Simulation summary

| Crystal | Symmetry | Case | Functional | Remark | Result | measured |
|---|---|---|---|---|---|---|
| Mo3Al2Si4 | C222 | - | DFT-r2SCAN | - | ρ_ph(300 K) along the most conductive axis 34.51 uOhm cm; resistivity anisotropy ρ_max/ρ_min 3.99; phonon contribution to the resistivity at 77 K (Ziman formula, r2SCAN meta-GGA) 4.86 uOhm cm; temperature coefficient of the phonon-limited resistivity at 300 K in r2SCAN 0.411 % per K; Drude relaxation time at 300 K (r2SCAN) 13.9 fs; Drude plasma frequency calculated with r2SCAN 2.43 eV | - |
| orthorhombic AgCd2F5 | Cmcm | - | r2SCAN0 | without LO-TO splitting | ω_max(Γ) 449 1/cm | - |
| trigonal Ag2CrO2 | P-3m1 | - | DFT-r2SCAN | - | MFP below which phonons contribute 50% of κ_lat at 300 K (r²SCAN, BTE) 24.3 nm; 4ph scattering rate Γ_4ph normalised by the total rate for heat-carrying modes at 300 K (BTE with r2SCAN force constants) 10.5 % | - |
| K2Sc3Te6 | C2/m | - | r2SCAN+rVV10 | - | magnetization M 0.00 μB per atom | - |
| Na4UO5 | I4/m | - | r2SCAN+rVV10 | - | ρ 5.35 g cm⁻³; decomposition energy ΔE_d (compound minus competing phases) -70 meV/atom; atomization energy per atom 5.03 eV atom⁻¹ | - |
| cubic Zn3BeTe4 | P-43m | - | HSEsol | - | static dielectric constant 9.5 | - |
| hexagonal Mo2Ga2C | P63/mmc | - | DFT-r2SCAN | - | ρ_ph(300 K) along the most conductive axis 19.38 uOhm cm | - |
| orthorhombic LiInS2 (110) | - | - | r2SCAN+rVV10 | - | surface energy per unit area 0.66 J/m^2 | - |
| orthorhombic FeIr5Al6 | Cmmm | wavelength: 633, thickness: 10 | r2SCAN, from the optical spectrum | - | plasma frequency ω_p of the free electrons 4.99 eV | - |
| Sc2SnTe4 | C2/m | - | r2SCAN+rVV10 | - | ρ 5.45 g cm⁻³; decomposition energy ΔE_d (compound minus competing phases) 31 meV/atom; atomization energy per atom 4.21 eV atom⁻¹ | - |
| Li2FeSiO4 | Pmn21 | - | DFT-r2SCAN | - | ρ 3.28 g cm⁻³; decomposition energy ΔE_d (compound minus competing phases) 34 meV/atom; atomization energy per atom 5.34 eV atom⁻¹ | - |
| L21 ScCu2Al | - | - | DFT-r2SCAN | - | width of the photon-energy range with indefinite permittivity 0.00 eV; C* value in CIELAB colour space 19; CIELAB lightness 75.9; a* (redness/greenness) 5; b* 19; minimum ħω_p over polarizations 5.14 eV | - |
| tetragonal ZrNbSi | I4/mmm | - | DFT-r2SCAN | - | volume per atom 18.1 Å^3/atom | - |
| Tm6MnGe2S14 | P3 | - | DFT-r2SCAN | 4f moments left out; the magnetic order is undecided | site magnetic moment (max.) 4.21 Bohr magnetons; magnetic polarization J 0.12 T; energy by which FM order is favored over the best competing order -3 meV per magnetic atom | - |
| YAlC | Cmcm | - | phonons alone in r2SCAN, at 300 K | - | electron λ_mfp (300 K, r2SCAN, any SOC correction applied) 20.3 nm; phonon-limited electrical resistivity at 300 K (r2SCAN, including any spin-orbit correction) 22.11 uOhm cm | - |
| orthorhombic PdIn6Sn2 | Amm2 | - | r2SCAN+rVV10 | - | modulus of rigidity 13 GPa; E 37 GPa | - |
| cubic Rb2TcBr6 | Fm-3m | - | r2SCAN+rVV10 | - | volume per atom 31.3 Å^3/atom | - |
| tetragonal Ta2Si (211) | I4/mcm | - | DFT-r2SCAN | - | work function 4.39 eV | - |
| monoclinic BaBeSiO4 | Cm | - | DFT-r2SCAN | - | ρ 4.14 g cm⁻³; decomposition energy ΔE_d (compound minus competing phases) 8 meV/atom; atomization energy per atom 6.31 eV atom⁻¹ | - |
| Zn3Ta2O8 | C2/c | - | DFT-PBEsol | - | ΔE_f -2.24 eV atom⁻¹ | - |
| orthorhombic CoAl4 | Cmmm | - | DFT-r2SCAN | - | magnetization M 0.00 μB per atom | - |
| tetragonal ZnBeSe2 | I-42d | - | r2SCAN+rVV10 | - | ρ 4.93 g cm⁻³; decomposition energy ΔE_d (compound minus competing phases) 9 meV/atom; atomization energy per atom 3.62 eV atom⁻¹ | - |
| orthorhombic Ta4BTe8 | Pbam | - | r2SCAN+rVV10, from the optical spectrum | - | plasma frequency ω_p of the free electrons 1.90 eV | - |
| tetragonal HfZrN2 | P4/mmm | - | r2SCAN with the coupling to phonons | - | linear specific heat coefficient at the r2SCAN level 5.55 mJ/(mol K²) | - |
| monoclinic ScHf2N3 (131) | C2/m | - | DFT-r2SCAN | - | surface energy per unit area 1.65 J/m^2 | - |
| Al3BN4 | Cm | - | r2SCAN, static, by perturbation theory | - | static SHG coefficient d for parallel polarizations in the optimal direction 2.70 pm/V; static Kurtz–Perry coefficient d_KP 1.53 pm/V | - |
| Sc6O5 | C2/m | - | DFT-r2SCAN | - | ΔE_f -2.85 eV atom⁻¹ | - |
| trigonal PtTe5 (01-12) | P-3m1 | - | DFT-r2SCAN | perhaps lowered by a distortion | surface energy per unit area 0.27 J/m^2 | - |
| orthorhombic ZrNi3Ge2 | Pnma | - | DFT-r2SCAN | - | volume per atom 14.0 Å^3/atom | - |
| monoclinic Na2Al2Te3S | C2 | - | DFT-HSE06 | - | computed direct band gap 3.29 eV | - |
| CuMoO4-III | - | - | DFT-r2SCAN | - | volume per atom 11.1 Å^3/atom | volume = 11.13 Å³/atom (diffraction) |
| orthorhombic ZrNbSb | Pnma | - | DFT-r2SCAN | - | magnetization M 0.00 μB per atom | - |